- CdZnS2 (space group P-4m2), +0.75% biaxial strain in the (001) plane: PBE+D3 calculated minimum vertical band gap 1.515 eV
- Ba2BiTaO6 (space group Pmm2, No. 25): LDA (remark: doubtful: it includes the strain energy of another functional's geometry) ΔE_f -2.72 eV atom⁻¹
- cubic BaZrO3, pressure: 1.5 GPa: GLLB-SC calculated minimum vertical band gap 6.321 eV; vs expt.: BaZrO3 (cubic perovskite, Pm-3m) at ambient pressure: smallest direct gap 4.89 eV (UV-visible transmittance)
- chalcopyrite AgAlTe2, uniaxial strain ε = -1.5% along [100]: LDA (remark: without LO-TO splitting) ω_max(Γ) 320 cm^-1
- Pt2InAs (space group Pmn21, No. 31): PBE average DOS within approximately ±0.2 eV of the Fermi level 0.294 states/eV per atom
- MnNbAs2 (space group P-3m1, No. 164), at the lattice parameters of MnNbSb2: PBE net magnetic moment μ 0.95 μ_B/atom
- Al2Ge4O11 (space group P-1, No. 2), uniaxial strain ε = -1% along [010]: r2SCAN+D3(BJ) directional harmonic mean hole mass ⟨1/m_h*⟩⁻¹ 3.212 m0, strain energy 0.493 meV per atom, uniaxial stress (tension positive) -1.020 GPa
- Fe2IrPd (space group P4/mmm), +0.8% biaxial strain in the (001) plane: PBE ε_zz (z normal to the (001) plane) -0.887 %
- WOS (space group P-6m2): LDA calculated energy gap 0.00 eV
- FeCoNi (space group I4mm), at 12 GPa: PBEsol DOS at the Fermi level 1.192 states/eV per atom, mean carrier speed at the Fermi energy 2.584 10⁵ m/s, spin polarization near the Fermi level -68.10 %, maximum spin magnetic moment on a single atom 2.476 μ_B
- ordered W0.5Mo0.5N (space group Pnnm, No. 58): PET-OMat-S (machine-learned potential) ΔE_f -0.38 eV atom⁻¹
- MgCuAl4O8 (space group F-43m): PBE (remark: doubtful: it includes the strain energy of another functional's geometry) ΔE_f -2.63 eV atom⁻¹
- ZnGeN2 (space group P-6m2), on the lattice of ZnSiN2: r2SCAN+D3(BJ)-ATM average DOS within approximately ±0.2 eV of the Fermi level 0.259 states/eV per atom, mean carrier speed at the Fermi energy 4.473 10⁵ m/s
- CuTaO3 (space group R-3c, No. 167): MACE-MPA-0 (machine-learned potential) elastic Debye temperature θ_D 431.6 K
- rocksalt NaF (space group Fm-3m, No. 225), pressure: 9 GPa: GW (G₀W₀@PBE) calculated minimum vertical band gap 11.78 eV; vs expt.: NaF (Fm-3m) at ambient pressure: band gap 11.5 eV (approximate value)
- beta-Ga2O3: PBEsol calculated energy gap 2.21 eV; vs expt.: band gap 4.6 eV (beta, monoclinic, powder, 300 K, diffuse reflectance)